DFT results

Pb3CdSe4 [Amm2] | GW (G0W0 from HSE06) | calculated band gap Eg 0.98 eV
InGa4NAs4 [R3m, no. 160] | PET-MAD-S 1.6 (machine-learned potential) (remark: without LO-TO splitting) | highest optical phonon frequency at Γ 576 cm⁻¹
TaPt4S6Se4 [P3m1, no. 156] | hybrid DFT (HSE06) (remark: doubtful: it includes the strain energy of another functional's geometry) | ΔHf -0.54 eV per atom
Ru4IrCu3Al8 [Amm2, no. 38] | DFT (PBEsol) | ΔHf -0.58 eV per atom
Sc2MnC2 [C2/m, no. 12] | PET-OMat-S (machine-learned potential) | ΔHf -0.49 eV per atom
Cr3Si-type Nb3Si | DFT (PBEsol) | DOS within ~0.2 eV of EF 1.304 states/eV per atom
SrHfSb2O8 [P-3m1, no. 164] | DFT-LDA (remark: doubtful) | harmonic mean of the directional hole effective masses 3.247 mₑ
Cd3HgS2Se2 [R3m, no. 160], (11-20)-plane biaxial strain: +0.8% | PET-OMat-S (machine-learned potential) | strain-induced change in total energy 0.880 meV/atom | average in-plane normal stress (+ tensile, − compressive) 0.618 GPa
C10F8 [P21/c], at 0.5 GPa | PBEsol+D3(BJ) | calculated band gap Eg 2.96 eV
LiBaSbICl5 [P1, no. 1] | PET-OMat-S (machine-learned potential) | V/N 32.0 A^3/atom
γ-elemental iron | hybrid DFT (HSE06) | magnetic moment per atom 3.02 Bohr magnetons per atom [experiment: Fe (fcc, Fm-3m): saturation moment per atom 2.5 μB (film, metastable fcc, epitaxial, high-spin, lattice constant 3.65 A)]
Zn3CuO [Pm-3m] | BEEF-vdW | DOS within ~0.2 eV of EF 0.295 states/eV per atom
Mg3CuN [Pm-3m] | DFT (PBEsol) | DOS within ~0.2 eV of EF 0.285 states/eV per atom | Hill shear modulus 51.83 GPa | Young's modulus (Voigt–Reuss–Hill average) 128.4 GPa | elastic stiffness constant C11 149.7 GPa | elastic stiffness constant C12 47.83 GPa | elastic stiffness constant C44 52.43 GPa
Fe5Sn [P4/mmm, no. 123] | MS1 | magnetic moment per atom 2.11 Bohr magnetons per atom
Zr2N2Te [P63/mmc] | DFT-LDA | calculated band gap Eg 0.00 eV
RbAuTeSe2 [C2/c, no. 15], using the CsAuTeSe2 cell parameters | PET-OMat-S+D3(BJ) (machine-learned potential) | compression modulus 13 GPa
alpha-silver gallate, (0001)-plane biaxial strain: +2.25% | DFT-LDA | calculated band gap Eg 0.57 eV [experiment: unstrained AgGaO2 (α, delafossite, R-3m): band gap 2.38 eV]
Hg3Bi2S2Cl8 [C2/m], +1.6% biaxial strain in the (100) plane, other dimensions held | DFT-LDA | calculated band gap Eg 2.82 eV [experiment: unstrained Hg3Bi2S2Cl8 (C2/m): band gap 3.26 eV (optical measurement)]
calcite-type cadmium(II) carbonate | PBEsol+D3(BJ) | harmonic mean of the directional hole effective masses 1.613 mₑ
Fe4CoNi15 [P4/mmm, no. 123] | EAM (force field) | V/N 11.1 A^3/atom
LaB2C [R-3m] | DFT-LDA | lowest optical phonon frequency at Γ (imaginary shown as negative) 128.1 cm⁻¹
Hf3TiRh4Si4 [Cc] | hybrid DFT (HSE06) | calculated band gap Eg 0.00 eV
Tl2MoBr5I [I4mm] | SevenNet-l3i5 (machine-learned potential) | ΔHf -0.76 eV per atom
HfPd2Al [P63/mmc, no. 194] | PET-OMAD-S (machine-learned potential) | V/N 16.5 A^3/atom
LaMnSiN [P4/nmm, no. 129] | hybrid DFT (HSE06) | magnetic moment per atom 0.69 Bohr magnetons per atom
C26H10N4S4 [P-1] | rev-vdW-DF2 (remark: doubtful: it includes the strain energy of another functional's geometry) | ΔHf 0.16 eV per atom
Fe5Ga2Sn [I4/mmm] | MACE-MPA-0 (machine-learned potential) (remark: doubtful: it relaxed to a cell whose proportions differ from the given one's by over 8%) | Hill shear modulus 35.93 GPa | Young's modulus (Voigt–Reuss–Hill average) 99.19 GPa | elastic stiffness constant C11 225.6 GPa | elastic stiffness constant C12 53.50 GPa | elastic stiffness constant C13 134.7 GPa | elastic stiffness constant C33 146.5 GPa
Fe6GaTl [P4/mmm] | DFT (PBEsol) | calculated band gap Eg 0.00 eV
Pt3Ge [P63/mmc, no. 194] | hybrid DFT (HSE06) | DOS within ~0.2 eV of EF 0.378 states/eV per atom
ordered Cd0.8Zn0.2Se [I-4, no. 82], (001)-plane biaxial strain: -2.4% | hybrid DFT (HSE06) | calculated band gap Eg 1.59 eV
Ge3Sn2Se2Te3 [C2/m, no. 12] | PET-OMat-S (machine-learned potential) | lowest optical phonon frequency at Γ (imaginary shown as negative) -90.78 cm⁻¹
CaPS3 [R-3], +1.5% uniaxial strain along [1-100] | HSE06+D3 | mean transverse strain ε_trans -0.335 %